Y2BiO2 (I4/mmm) by r²SCAN+rVV10 -> total magnetic moment per atom 0.00 μB per atom
ErCl3 (C2/m) by DFT-HSE06 (remark: 4f levels left out) -> calculated smallest valence-to-conduction band separation at the same k-point 6.25 eV
orthorhombic Cu2SiS3 (Imm2, No. 44), temperature: 300 by Boltzmann equation in r²SCAN -> isotropic average of the lattice thermal conductivity at room temperature at the r2SCAN level 6.4 W/(m·K), lattice thermal conductivity along the least conductive direction at room temperature (BTE, r2SCAN) 5.83 W/(m·K), r2SCAN Boltzmann-transport lattice thermal conductivity anisotropy (highest/lowest direction) at room temperature 1.23, r2SCAN Boltzmann-equation mean phonon linewidth relative to frequency at room temperature 3.43 %, coherence fraction κC/(κP + κC) at room temperature from r2SCAN BTE calculations 2.31 %; vs measured: Cu2SiS3 (high-temperature allotrope, Cmc21): thermal conductivity = 2.3 W/(m K) (polycrystal, 298 K)
cubic ScNi2Ge (Fm-3m, No. 225) by DFT-r2SCAN -> volume per atom 13.3 Å³/atom
W2MnCoB2 (Pmn21) by DFT-r2SCAN -> largest atomic magnetic moment 2.04 μ_B, μ0M 0.00 T, absolute value of the spin polarization at EF 0.00 %, energy of the lowest non-ferromagnetic order relative to the ferromagnetic state -13 meV per magnetic atom
rhombohedral LaAgO3 (R-3c, No. 167) by DFT-r2SCAN (remark: the magnetic order is undecided) -> largest atomic magnetic moment 0.16 μ_B, μ0M 0.00 T, absolute value of the spin polarization at EF 0.00 %, energy of the lowest non-ferromagnetic order relative to the ferromagnetic state -1 meV per magnetic atom
orthorhombic PaRhGe (Pnma, No. 62) by DFT-r2SCAN -> density ρ 11.84 g/cm3, energy relative to competing phases -122 meV/atom, cohesion energy 6.11 eV/atom, electronic DOS g(EF) 0.15 per eV per atom
uvarovite garnet Ca3Cr2Si3O12 by DFT-r2SCAN -> largest atomic magnetic moment 2.44 μ_B, μ0M 0.00 T, energy of the lowest non-ferromagnetic order relative to the ferromagnetic state -2 meV per magnetic atom
KSrNbWO6 (Pmmm) by optB86b-vdW -> density ρ 6.53 g/cm3, energy relative to competing phases 14 meV/atom, electronic DOS g(EF) 0.25 per eV per atom
orthorhombic CdZnS2 (Pna21, No. 33) by r²SCAN with the gap of HSE06, with independent particles -> largest principal refractive index in the long-wavelength limit 2.30, WDD single-effective-oscillator energy Eo 6.6 eV
TbBiO3 (R3c), (01-12) surface by DFT-r2SCAN -> surface energy σ 0.77 J/m2
cubic Ba3V2S8 (I-43d, No. 220) by DFT-r2SCAN -> bulk modulus B 23 GPa
alpha-MoTe2 by r²SCAN+rVV10 -> ΔEf -0.29 eV/atom; vs measured: MoTe2 (P21/m): formation enthalpy = -84 kJ/mol (powder, 298.15 K, quoted from O'Hare and Hope)
hexagonal MgCo2 (P63/mmc, No. 194) by DFT-r2SCAN -> density ρ 5.98 g/cm3, cohesion energy 3.69 eV/atom, electronic DOS g(EF) 0.61 per eV per atom
ZnBe3Se4 (I-42m) by DD-RSH-CAM with spin-orbit coupling -> calculated Eg^dir − Eg (DD-RSH-CAM) 0.00 eV
Na2Zn17 (R-3m), species: Al by DFT-r2SCAN -> energy liberated by reaction with solid Al 0.00 eV per Al atom, first-step mass gain due to Al uptake 0.0 %
triclinic Zr2TiS3Cl3 (P-1, No. 2) by r²SCAN+rVV10 -> volume per atom 21.8 Å³/atom
WMoO6 (R3) by DFT-HSE06 -> calculated smallest valence-to-conduction band separation at the same k-point 3.31 eV
monoclinic SbTeSe (C2/m, No. 12) by r²SCAN+D4 -> bulk modulus B 24 GPa
rhombohedral Ge3Si2As (R-3m, No. 166) by r²SCAN+D4 -> ΔEf 0.01 eV/atom
tetragonal Be2SiO4 (I-4, No. 82), temperature: 300 by Boltzmann equation in r²SCAN -> Tr(κL)/3 at room temperature from DFT (r2SCAN) and the Boltzmann transport equation 83.19 W/(m·K), lattice thermal conductivity along the least conductive direction at room temperature (BTE, r2SCAN) 78.00 W/(m·K), r2SCAN Boltzmann-transport lattice thermal conductivity anisotropy (highest/lowest direction) at room temperature 1.10, r2SCAN Boltzmann-equation mean phonon linewidth relative to frequency at room temperature 0.33 %, coherence fraction κC/(κP + κC) at room temperature from r2SCAN BTE calculations 0.13 %
triclinic Na2VMoO6 (P1, No. 1) by r²SCAN+U -> ΔEf -2.20 eV/atom
Ti4VN5 (I4/m) by DFT-r2SCAN -> largest atomic magnetic moment 1.43 μ_B, μ0M 0.00 T, absolute value of the spin polarization at EF 0.00 %, energy of the lowest non-ferromagnetic order relative to the ferromagnetic state -69.3 meV per magnetic atom
hexagonal LaTiRuO6 (P6322, No. 182) by r²SCAN+U -> total magnetic moment per atom 0.00 μB per atom